Formula	Space group	Functional	Remark	Result	experimental value
FeAsSe	P21/c	HSE06	-	calculated least direct gap 1.30 eV; calculated band gap with spin-orbit coupling 1.14 eV	band gap = 0.6 eV (arsenopyrite type, ceramic, thermal gap, from data at 600-900 K, resistivity versus temperature), band gap = 0.6 eV (Arrhenius slope of resistivity)
tetragonal MgZn$_{4}$Se$_{5}$	#82	HSE06	-	calculated least direct gap 2.65 eV	-
BaYAgSe3	Cmcm	HSE06	-	calculated least direct gap 2.38 eV; calculated band gap with spin-orbit coupling 1.97 eV	-
monoclinic CaPdO$_{2}$	#12	HSE06	-	calculated least direct gap 3.55 eV	-
cadmium germanium phosphide chalcopyrite	-	HSE06	-	calculated least direct gap 1.67 eV; calculated band gap with spin-orbit coupling 1.67 eV	band gap = 1.8 eV (chalcopyrite, 298 K), band gap = 1.8 eV (chalcopyrite, 77 K, direct, band-band peak, E parallel to c, undoped, photoluminescence)
orthorhombic Cu$_{2}$SnSeS$_{2}$	#36	HSE06	-	calculated least direct gap 0.61 eV; calculated band gap with spin-orbit coupling 0.61 eV	-
orthorhombic Ta$_{2}$SbO$_{6}$F	#74	HSE06	-	calculated least direct gap 3.56 eV; calculated band gap with spin-orbit coupling 3.28 eV	-
monoclinic HfMoO$_{5}$	#15	HSE06	-	calculated least direct gap 3.73 eV; calculated band gap with spin-orbit coupling 3.66 eV; density 4.89 g/cm³; energy above competing phases 88 meV/atom	-
inverse spinel zinc orthostannate	#91	HSE06	-	calculated least direct gap 3.29 eV	-
Be2SnGeAs4	I-4	HSE06	-	calculated least direct gap 1.61 eV	-
dolomite calcium magnesium carbonate	#148	HSE06	-	calculated least direct gap 7.69 eV	-
hexagonal Sr$_{3}$GaN$_{3}$	#176	HSE06	-	calculated least direct gap 1.55 eV; calculated band gap with spin-orbit coupling 1.44 eV	-
monoclinic potassium hydrogen disulfate	#14	HSE06	-	calculated least direct gap 7.61 eV	-
Ba2InGaO5	Imma	HSE06	-	calculated least direct gap 2.94 eV	-
tetragonal Li$_{2}$ZnSnS$_{4}$	#82	r2SCAN	-	calculated least direct gap 2.68 eV	Li2ZnSnS4 (Pc): band gap = 2.87 eV (powder, diffuse reflectance)
cubic Cu$_{4}$HfTe$_{4}$	#215	HSE06	-	calculated least direct gap 2.33 eV; calculated band gap with spin-orbit coupling 2.05 eV	-
monoclinic Cu$_{2}$Ga$_{2}$TeS$_{3}$	#5	HSE06	-	calculated least direct gap 1.81 eV; calculated band gap with spin-orbit coupling 1.77 eV	-
orthorhombic PrOS	#64	HSE06	4f levels left out	calculated least direct gap 3.05 eV; calculated band gap with spin-orbit coupling 2.41 eV	-
Ba2La3Si3O12F	P63/m	HSE06	-	calculated least direct gap 6.68 eV	-
monoclinic trivanadium pentoxide	#13	r2SCAN+U	-	calculated least direct gap 0.62 eV	optical gap = 0.62 eV (monoclinic, low-temperature, below the 430 K transition, optical data)
tetragonal InAlTe$_{2}$	#140	HSE06	-	calculated least direct gap 0.38 eV; calculated band gap with spin-orbit coupling 0.27 eV	-
trigonal calcium magnesium nitride	#164	r2SCANh	-	calculated least direct gap 3.42 eV; density 2.98 g/cm³; energy above competing phases -51 meV/atom	band gap = 3.25 eV (powder, optical reflectance)
wurtzite aluminum nitride	#186	r2SCANh	-	calculated least direct gap 5.67 eV; density 3.29 g/cm³; energy above competing phases -1648 meV/atom	band gap = 6.28 eV (wurtzite, 300 K), density = 3.26 g/cm³ (wurtzite, 300 K)
triclinic Sr$_{2}$MoO$_{5}$	#1	HSE06	-	calculated least direct gap 3.62 eV; calculated band gap with spin-orbit coupling 3.49 eV; density 4.39 g/cm³; energy above competing phases 45 meV/atom	-